Simulation summary

NpSeO5 (P21/m), sheet, 2 layers; HSE06+D3(BJ); highest spin moment of any atom 0.809 μ_B
NbW4S8Se2 (Cm); HSE; N(E) within ~0.4 eV of EF 0.187 states/eV per atom
Hf2WSi2(100) surface (P4/mbm), film thickness 6.6 Å; r2SCAN+SOC (remark: doubtful: it includes the strain energy of another functional's geometry); surface formation energy 2.8 J m-2
cubic calcium fluoride, Cd_{Ca} defect, on 1 of 16 sublattice sites; HSE; substitutional energy 5.3 eV
Ca3Sc2HfAs6(010) surface (C2/m), film thickness 11.8 Å; HSE; calculated Eg^dir 0.994 eV
B2 LiTl; r²SCAN; average volume per atom 21 Å^3/atom [experiment: volume = 20.27 Å³/atom (diffraction)]
Ag2CoIrTe4 (P2/m); GGA-PBEsol; N(E) within ~0.4 eV of EF 0.336 states/eV per atom; formation energy referenced to the R-3m phases of AgIrTe2 and AgCoTe2 16.07 meV atom⁻¹
LuCuAl (P31m), Al_{Cu}^0 defect (6-fold site), 27 atoms per supercell; r2SCAN+SOC; N(E) within ~0.4 eV of EF 0.390 states/eV per atom